Simulation summary

Q: What does transition-state theory on ωB97M-V//r²SCAN+rVV10 give for the reaction O-H* + HfCl4 → O-HfCl3* + HCl at a full inhibitor layer of trimethoxy(propyl)silane (bound by Si(nPr)(OMe)3 + H* → SiC5H13O2* + CH4O; 2.8 per nm²), less one molecule per cell, on amorphous SiO2 with 4.1 OH per nm² (1.45 nm² cell, gas at 10 Pa) (remark: not checked against measurements; an unconfirmed saddle; one patch of a glass that a learned potential made; the slab has a lower form; with estimated vibrations)?
A: The Arrhenius activation energy of the reaction from the adsorbed state (250 °C) is 0.53 eV, the log10 of the rate constant of the reaction from the adsorbed state in s⁻¹ (250 °C) is 8.1, the log10 of the reverse rate constant in s⁻¹ (250 °C) is 9.5 and the log10 of the reaction probability per collision (250 °C) is 0.0.

Q: What does RPBE//r²SCAN+rVV10 give for the etch step *MoCl3 + *Cl → MoCl4(g) (the Mo is an adatom, and takes Cl from the terrace) on Mo(110) with 3.6 Cl per nm² on its terrace (1.12 nm² cell) (remark: not checked against measurements; a structure isn't fully relaxed; its electronic state is in doubt)?
A: The reaction energy (to the adsorbed products, before desorption) is -0.04 eV.

Q: What does DFT (r2SCAN) give for the 24 In atoms in amorphous InGaZnO4 (cooled at 3 K/ps) (defect-free, quenched sample 5) (remark: such values missed their lab check, which had only other elements; a learned potential made the glass)?
A: The mean size of the quadrupole coupling C_Q of ¹¹⁵In (over all) is 210 MHz, the mean size of the quadrupole coupling C_Q of ¹¹⁵In (over the 14 bonded to 5 O) is 223 MHz and the mean size of the quadrupole coupling C_Q of ¹¹⁵In (over the 9 bonded to 6 O) is 182 MHz.

Q: What does HSE06-D3(BJ)//r²SCAN+rVV10 give for the reaction Hf(NMe2)4 → HfC8H24N4(H)* (in which the surface's O-H bond parts, with what it took from the surface in brackets; Hf(NMe2)4 = tetrakis(dimethylamido)hafnium) at a full inhibitor layer of methoxytrimethylsilane (bound by SiMe3(OMe) + H* → SiC3H9* + CH4O; 2.5 per nm²) on a-HfO2 (6.7 OH/nm²) (1.19 nm² supercell) (remark: not checked against measurements; an unconfirmed saddle; one patch of a glass that a learned potential made)?
A: The transition-state energy (relative to the separated reactants) is -0.59 eV, the activation barrier (from the adsorbed state) is 0.43 eV and the shift of the transition-state energy by the inhibitor (inhibited less uninhibited surface, each at its best site) is 1.89 eV.

Task: estimate the r²SCAN+rVV10 result for one Ne atom in ZrO2 with an amorphous structure (bottleneck of one cell, d(center–nearest atom) = 1.49 Å in the unperturbed host, guest–host d_min = 2.19 Å for Ne···O) (remark: not checked against measurements; a learned potential made the glass; bonds of the glass change).
Answer: barrier to permeation (highest point of the easiest path through the glass, relative to the free gas) 3.12 eV, barrier to diffusion (highest point of the easiest path through the glass, relative to the lowest site) 2.90 eV and zero-point correction to the barrier to permeation 0.04 eV

Q: What does rev-vdW-DF2 give for the reaction cyclo[C(CH3)CH2CH2CHCH]* → MeCpH* + H* on Ru(0001) (MeCpH: 1-methylcyclopentadiene)?
A: The C-H distance in the transition state (breaking bond) is 1.41 Å, the magnitude of the transition state's imaginary frequency (rigid slab) is 635 cm-1, the net Bader charge on the adsorbate in the transition state is -0.32 e and the zero-point correction to the forward barrier is -0.11 eV.

Task: estimate the PBE0-D3(BJ) on r²SCAN+rVV10 geometries result for the reaction Si-C + HCl → Si-Cl + H-C of one molecule with one Si-C bond in amorphous Si36N22C28H54 (SiCN:H, [H] = 39 at.%) (scission of a representative 1.87 Å bond, with 1 N and 3 C around the attacked silicon and 2 H and 2 Si around the leaving carbon, whose other bonds lie 105°, 113° and 117° from it) (remark: the same calculation in r2SCAN+rVV10 missed its lab check on reaction energies; the glass is a bond-switching model).
Answer: reaction energy (from the free gas and the empty glass, negative if favourable) -0.15 eV

Task: estimate the RPBE result for cubic Si in No. 227 (relaxed [100] tensile loading at a fixed hydrostatic pressure of 4 GPa, with the pressurized crystal as the stress and strain reference).
Answer: true tensile stress (at 15% tensile strain) 20.5 GPa, true tensile stress (at 17.5% tensile strain) 23.5 GPa, true tensile stress (at 20% tensile strain) 26.0 GPa, true tensile stress (at 22.5% tensile strain) 27.5 GPa, true tensile stress (at 25% tensile strain) 28.0 GPa and true tensile stress (at 26.2% tensile strain) 27.5 GPa

Task: estimate the PBEsol ΔSCF on r²SCAN+rVV10 geometries result for an In atom (bonded to 2 C, and to N of the surface) of intact adsorbed InMe3 on bare β-Si3N4(0001) (coverage 0.67 per nm²) (remark: not checked against measurements; the surface is metastable, as it has a lower form; partly dissociated, with a bond stretched by over 18%; at best metastable, as a reacted form is lower).
Answer: core-level In 3d5/2 binding-energy shift (relative to In bonded to 3 C in gaseous InMe3) 0.32 eV

Task: estimate the r²SCAN-D4/SMD//B3LYP-D4 result for aqueous-phase Si–N bond cleavage by H2O in the silicon nitride model cluster Si(NH2)2F-N(SiH3)2 (in neat water with 3 additional explicit waters, associative route) (remark: this method missed its lab check).
Answer: Gibbs energy of the reactant complex relative to the separated reactants (25 °C) 16.4 kJ/mol, Gibbs energy of the first intermediate relative to the separated reactants (adduct, 25 °C) 39.0 kJ/mol, Gibbs energy of the second transition state relative to the separated reactants (3 H transfers, 25 °C) 45.3 kJ/mol, Gibbs energy of the second intermediate relative to the separated reactants (adduct, 25 °C) -17.1 kJ/mol, Gibbs energy of the third transition state relative to the separated reactants (H transfer, 25 °C) 8.7 kJ/mol and Gibbs energy of the third intermediate relative to the separated reactants (adduct, 25 °C) 8.7 kJ/mol

Q: What does DFT (PBEsol) give for TiO2:Al (rutile, 2 Al_Ti + 1 V_O in 16 f.u.) (lowest arrangement found, (101) film strained 50% of the way to the lattice of RuO2, space group P1, the ideal rutile cell's axes, single domain at 0 K and fixed strain) (remark: the same calculation in r2SCAN+rVV10 missed its lab check; the rutile cell can't hold a distortion that may lower it; for one orientation of the dopants; seems to include a switch that may be irreversible; the cell is polar, so this may be a frozen ferroelectric's response; undoped rutile TiO2 comes out much too soft)?
A: The permittivity between fields of ±1 MV/cm (normal to the film) is 229, the polarization induced by 1 MV/cm (normal to the film, in the stiffer sense) is 12.41 μC/cm² and the energy density stored at 1 MV/cm (normal to the film, in the stiffer sense) is 4.98 J/cm³.

Q: What does hybrid DFT (HSE06) give for the point defect V_O in cubic Y2O3 in No. 206 (minimum-energy configuration at every charge state) (remark: the supercell may bias an open shell's anisotropy; not checked against measurements)?
A: The transition level above the valence band top at a hydrostatic volume change of -1.5% (+1/0) is 4.200 eV, the transition level above the valence band top at a hydrostatic volume change of +1.5% (+1/0) is 4.185 eV, the transition level above the valence band top at -2% biaxial strain in the (001) plane in the most favourable orientation (+1/0) is 4.164 eV, the transition level above the valence band top at +2% biaxial strain in the (001) plane in the most favourable orientation (+1/0) is 4.119 eV, the transition level above the valence band top at -1% strain under uniaxial stress along [110] in the most favourable orientation (+1/0) is 4.192 eV and the transition level above the valence band top at +1% strain under uniaxial stress along [110] in the most favourable orientation (+1/0) is 4.184 eV.

Q: What does ωB97M-V//ωB97X-D3(BJ) give for gaseous Ta(NH2)5 (name: pentaamidotantalum)?
A: The change in the cation's energy on relaxing from the neutral's geometry is -0.84 eV.

Task: estimate the RPBE//rev-vdW-DF2 result for the reaction Ti(CH3CH(CH2)CH3)Cl3* → Ti(CH3C(CH2)CH3)Cl3* + H* on Al-terminated Al3Ti(110) (remark: further bonds break past the saddle).
Answer: activation barrier from the adsorbed reactant 0.74 eV

Task: estimate the HSE06 + one-dimensional multiphonon theory result for a vacancy of N next to interstitial H in wurtzite GaN in P63mc (net spin 0 μB at charge +2 and 1 μB at charge +1) (remark: one charge is never the lowest (negative U); one vibration describes it poorly; such values missed their lab check badly, and real capture can be far faster).
Answer: direct multiphonon capture cross-section at 300 K (hole capture at charge +1) 9.5e-23 cm², direct multiphonon capture cross-section at 150 K (hole capture at charge +1) 4.4e-24 cm², direct multiphonon capture cross-section at 450 K (hole capture at charge +1) 9.9e-22 cm², direct multiphonon capture coefficient at 300 K (hole capture at charge +1) 9.6e-16 cm³/s and activation energy of the capture cross-section near 300 K (hole capture at charge +1) 0.14 eV

Task: estimate the ωB97M-V//ωB97X-D3(BJ) result for gaseous ZnEt(OMe) (name: ethyl(methoxo)zinc) (remark: not checked against measurements; the ion is at best metastable).
Answer: adiabatic electron affinity -0.13 eV and anion vertical detachment energy 0.71 eV

Q: What does hybrid DFT (HSE06) give for the N_C-V_Si associate in 4H-SiC in No. 186 (4H polytype, charge 0, spin 3/2, on the hexagonal site of C and the quasi-cubic site of Si, about Cs symmetry, nucleus: C with 3 Si at 1.84 Å, with the most spin, mean of 3 alike) (remark: a state with opposed spins is lower; not HSE06's ground state)?
A: The isotropic ¹³C hyperfine coupling a is 35.2 MHz, the axial ¹³C hyperfine coupling b (A∥ = a + 2b) is 21.3 MHz, the net spin on the atom (in its Voronoi cell) is 0.762 electrons, the net s spin on the atom (in its PAW sphere) is 0.027 electrons and the net p spin on the atom (in its PAW sphere) is 0.363 electrons.

Task: estimate the HSE06+D3(BJ)//r²SCAN+rVV10 result for a 2-atom tin cluster supported on hydroxylated α-Al2O3(0001) bearing 15.3 bridging OH per square nanometre (most stable configuration found, no reaction with the surface) (remark: the same calculation in r2SCAN+rVV10 missed its lab check).
Answer: binding energy per atom against isolated adatoms (positive if bound) 0.74 eV, energy to detach one atom as an isolated adatom 1.48 eV and binding energy per atom against free atoms (positive if bound) 2.17 eV

Q: What does ωB97M-V//PBE0-D3(BJ) give for the gas-phase reaction TiCl3(NMe2) → TiHCl3 + MeN=CH2 (remark: not checked against measurements)?
A: The reaction enthalpy at 298 K is 225.7 kJ/mol, the Gibbs energy of reaction at 298 K and 1 bar is 177 kJ/mol, the Gibbs energy of reaction at 500 K and 1 bar is 143 kJ/mol and the Gibbs energy of reaction at 700 K and 1 bar is 109 kJ/mol.

Q: What does RPBE//rev-vdW-DF2 give for atomic B adlayer on Cu(111) (surface cell area 0.9 nm²) (remark: lies above a mixture of thinner and denser layers in rev-vdW-DF2)?
A: The mean formation energy per adsorbate (4.4 per nm², against BH3(g) and H2(g)) is -0.04 eV, the mean formation energy per adsorbate (6.7 per nm², against BH3(g) and H2(g)) is -0.31 eV, the mean formation energy per adsorbate (8.9 per nm², against BH3(g) and H2(g)) is -0.37 eV, the mean formation energy per adsorbate (11.1 per nm², against BH3(g) and H2(g)) is -0.45 eV, the mean formation energy per adsorbate (13.3 per nm², against BH3(g) and H2(g)) is -0.55 eV and the mean formation energy per adsorbate (15.5 per nm², against BH3(g) and H2(g)) is -0.50 eV.

Q: What does HISS give for the point defect Al_Si in sinoite (Si2N2O) (μ_tot(q = +1) = 2 μB, μ_tot(q = 0) = 1 μB) (remark: from an extrapolated curve; such values missed their lab check)?
A: The relaxation energy (charge +1, from the geometry of charge 0) is 1.06 eV and the Huang Rhys factor (charge +1, from the geometry of charge 0) is 14.

Q: What does DFT (r2SCAN) give for an In atom (bonded to 5 O; to 6 O without the defect; 2.13 Å from the defect) at an O vacancy holding one H (charge -1; as H on metal; the missing O was bonded to 1 In, 1 Ga and 2 Zn; nearest metals In at 1.4 Å, In at 2.1 Å, In at 2.1 Å, Zn at 3.0 Å and Ga at 3.4 Å) in amorphous In-Ga-Zn oxide (In:Ga:Zn = 4:2:3) (remark: such values missed their lab check, which had only other elements; a learned potential made the glass; metals trap two of the electrons, and in HSE06 such forms are almost never as stable as charge +1; the sign means little, as η is near 1)?
A: The quadrupole coupling C_Q of ¹¹⁵In is 255 MHz and the field-gradient asymmetry η is 0.94.

Q: What does harmonic transition-state theory on RPBE//rev-vdW-DF2 give for the reaction WCl5* + Si* → WCl4* + SiCl* on W(110) (remark: only an estimate, as no saddle converged)?
A: The log10 of the backward rate constant in s⁻¹ (300 °C, per site at unit coverages) is 1.3.

Q: What does DFT (r2SCAN) give for an O atom (bonded to 1 In, 2 Ga and 1 Zn at 1.94 to 2.22 Å) in amorphous In-Ga-Zn oxide (In:Ga:Zn = 1:1:2) (defect-free, quenched sample 1) (remark: such values missed their lab check; a learned potential made the glass)?
A: The quadrupole coupling C_Q of ¹⁷O is -1.43 MHz and the field-gradient asymmetry η is 0.82.

Task: estimate the HSE06 ΔSCF on r²SCAN geometries result for an O atom (neighbours Ga at 1.83 Å (which has 4 O), Ga at 1.87 Å (4 O), Ga at 1.92 Å (5 O)) in amorphous Ga2O3 (defect-free, quenched sample 2) (remark: not checked against measurements; a learned potential made the glass).
Answer: core-level O 1s binding-energy shift (relative to its element's mean in the defect-free film) -0.06 eV

Task: estimate the DFT (PBEsol) result for NbIr3 in Pm-3m.
Answer: lattice constant a 3.881 Å
When NbIr3 (Pm-3m) is measured, a = 3.893 Å (diffraction).

Q: What does DLPNO-CCSD(T)/CBS//B3LYP-D4 plus ωB97M-V/SMD solvation give for the aqueous-phase oxidation of GeH2(SiH3)-SiH3 (a cluster representing SiGe) at the Ge-Si bond by the HO2⁻ ion (stepwise oxidation mechanism, 3 additional explicit waters, etchant concentration 1 mol/L) (remark: this method missed its lab check; the change with temperature is unreliable; ωB97M-V's barriers for Ge and SiGe are far above those from measured etch rates)?
A: The log10 of the Eyring rate per bond in s⁻¹ (80 °C, 1 mol/L of etchant) is 5.8.

Q: What does DFT (PBEsol) give for tetragonal (P42/nmc) ZrO2 co-doped with Y on 6.25% and Gd on 6.25% of the cation sites, with compensating vacancies on 3.12% of the O sites (fully relaxed, single Zr28Y2Gd2O62 SQS) (remark: not checked against measurements)?
A: The shortest edge of the pseudocubic cell is 5.119 Å, the middle edge of the pseudocubic cell is 5.123 Å and the longest edge of the pseudocubic cell is 5.142 Å.

Q: What does hybrid DFT (HSE06) give for Au (structure optimized with r2SCAN)?
A: The product ρλ of resistivity and mean free path (constant mean free path) is 8.57 ×10⁻¹⁶ Ω m².

Q: What does scalar-relativistic LDA give for a single gas-phase pair of neutral Ru and Pb atoms (head-on impact, CM-frame energies, lowest electronic state obtained) (remark: not checked against measurements)?
A: The distance of closest approach (at 300 eV) is 0.997 Å, the distance of closest approach (at 1000 eV) is 0.749 Å and the distance of closest approach (at 3000 eV) is 0.550 Å.

Q: What does ωB97M-V//ωB97X-D3(BJ) give for the gas-phase dissociative electron attachment e⁻ + ScEtCl2 → ScCl2⁻ + C2H5 (remark: not checked against measurements)?
A: The thermochemical threshold energy at 0 K is 1.28 eV.

Q: What does rev-vdW-DF2 give for Mo(CO)4 on β-Mo2N(001) with both Mo and N atoms in the terminating layer (remark: this method missed its lab check; a bond is so stretched that an adsorbate may be little more than its pieces; a ligand is bound by another atom than usual)?
A: The formation energy (against Mo(s), CH4(g), H2O(g) and H2(g)) is 4.80 eV.